DFT results

We ran SevenNet-l3i5+D3(BJ) (machine-learned potential) on Lu2TaNbO8 (space group P-1) (2 + 2 superlattice) and found that its volume is 12 Å³/atom. We ran DFT-PBEsol on Nb5V5Pd2 (space group No. 51) (2 + 2 superlattice) and found that its volume is 15 Å³/atom. When AuAlZn (space group No. 129) (1 + 1 superlattice) is calculated with rSCAN, the volume is 18 Å³/atom. When Li4SiGeTe6 (space group No. 25) (2 + 2 superlattice) is calculated with DFT-PBEsol, the volume is 29 Å³/atom. We ran DFT-PBEsol on AlB2-type YSi2 and found that its volume is 19 Å³/atom. When it is measured, the volume is 17.53 Å³/atom (diffraction). When CuAu-type CuInS2 is calculated with PET-MAD-S 1.6 (machine-learned potential), the volume is 21 Å³/atom. Measurements on CuInS2 (I-42d) find a volume of 21.20 Å³/atom (diffraction). We ran SevenNet-l3i5 (machine-learned potential) on La2SeSF2 (space group P4mm) (1 + 1 superlattice) and found that its volume is 20 Å³/atom. We ran PET-OMat-S (machine-learned potential) on VMoC2 (space group No. 156) (2 + 2 superlattice) and found that its volume is 10 Å³/atom. When NiRuAl3 (space group No. 67) (2 + 2 superlattice) is calculated with DFT-HSE06, the volume is 13 Å³/atom. We ran DFT-PBEsol on Nb2V2Pt (space group P2/c) (2 + 2 superlattice) and found that its volume is 15 Å³/atom. We ran MACE-MPA-0 (machine-learned potential) on Ti2Co4CuRh (space group No. 123) (1 + 1 superlattice) and found that its volume is 12 Å³/atom. We ran DFT-PBEsol on Pt2Ni (space group No. 139) and found that its volume is 14 Å³/atom. We ran SevenNet-l3i5 (machine-learned potential) on NaLaNiCuAs2 (space group No. 187) (2 + 2 superlattice) and found that its volume is 20 Å³/atom. When Ti2Pt2CuPdAu2 (space group No. 115) (2 + 2 superlattice) is calculated with SevenNet-l3i5 (machine-learned potential), the volume is 16 Å³/atom. When Ti4Ni3Pt3 (space group No. 38) (1 + 1 superlattice) is calculated with EAM (force field), the volume is 15 Å³/atom. When LuKF4 (space group No. 123) is calculated with DFT-PBEsol, the volume is 15 Å³/atom.